Q: What does GGA-PBEsol give for SrYAu2Zn2 (C2/m)?
A: The bulk modulus is 65 GPa.

Task: estimate the PET-OMat-S (machine-learned potential) result for ordered Ta7Si0.5Ge0.5 (Cmmm).
Answer: bulk modulus 179 GPa

Task: estimate the GGA-PBEsol result for MoB (Pnma).
Answer: bulk modulus 327 GPa
As measured, MoB (I41/amd) has a bulk modulus of 311 GPa (powder, angle-dispersive X-ray diffraction in a diamond anvil cell).

Q: What does rigid-ion Morse (force field) give for Ba3Sr3ZrO8 (C2/m)?
A: The bulk modulus is 62 GPa.

Q: What does PET-MAD-S 1.6+D3(BJ) (machine-learned potential) give for Sb2SeTe2 (P21/m)?
A: The bulk modulus is 28 GPa.
Experiment gives Sb2SeTe2 (R-3m) a bulk modulus of 44 GPa (powder, high-pressure X-ray diffraction).

Q: What does SevenNet-l3i5 (machine-learned potential) give for Co3Ni4Cu (P4mm)?
A: The bulk modulus is 177 GPa.

Q: What does GGA-PBEsol give for Nb2Cu3Al (P63/mmc)?
A: The bulk modulus is 177 GPa.

Q: What does PET-OMat-S (machine-learned potential) give for TiVGe (I4/mmm)?
A: The bulk modulus is 148 GPa.

Task: estimate the PET-OMat-S (machine-learned potential) result for Y3Sc5C2N2S4 (Cm).
Answer: bulk modulus 119 GPa

Q: What does GGA-PBEsol give for Sr3Mg3In8 (Immm)?
A: The bulk modulus is 41 GPa.

Q: What does MACE-MPA-0 (machine-learned potential) give for Fe2PdNi2 (P4/mbm)?
A: The bulk modulus is 164 GPa.

Q: What does SevenNet-0 (machine-learned potential) give for Hf3TiN (Pm-3m)?
A: The bulk modulus is 174 GPa.

Q: What does GGA-PBEsol give for Sn5Ge7 (Cm)?
A: The bulk modulus is 54 GPa.

Q: What does PET-OMAD-S (machine-learned potential) give for TiNbGaC (P-6m2)?
A: The bulk modulus is 151 GPa.

Q: What does GGA-PBEsol give for ordered AmAs0.5P0.5 (P4/mmm)?
A: The bulk modulus is 79 GPa.

Task: estimate the GGA-PBEsol result for LaPdNiGe2 (P4/nmm).
Answer: bulk modulus 124 GPa